BeZnCd4Te6 in Cm | PET-OMAD-S (machine-learned potential) | bulk modulus 44 GPa
RuPt2Al4 in R-3m, +2% uniaxial strain along [0001], other dimensions held | PBEsol (remark: without LO-TO splitting) | highest zone-center phonon 338 cm-1
Sr4Ti3O10 in I4/mmm, -0.5% biaxial strain in the (001) plane | r²SCAN | lowest optical phonon at the zone centre (negative if imaginary) 73.48 cm⁻¹ | mean electronic relative permittivity 5.096 | long-wavelength refractive index (mean over directions) 2.257 | birefringence (extraordinary less ordinary index) -0.045 [measured: unstrained Sr4Ti3O10 (I4/mmm): electronic permittivity 4.7 (powder, infrared reflectivity fit)]
GaGeP in P3m1 | PET-MAD-S 1.6 (machine-learned potential) | elastic constant C44 39.65 GPa | Poisson's ratio (Hill average) 0.243 | Vickers hardness (empirical estimate) 6.787 GPa | longitudinal speed of sound in a polycrystal 5.398 km/s | transverse speed of sound in a polycrystal 3.146 km/s | elastic Debye temperature 375.8 K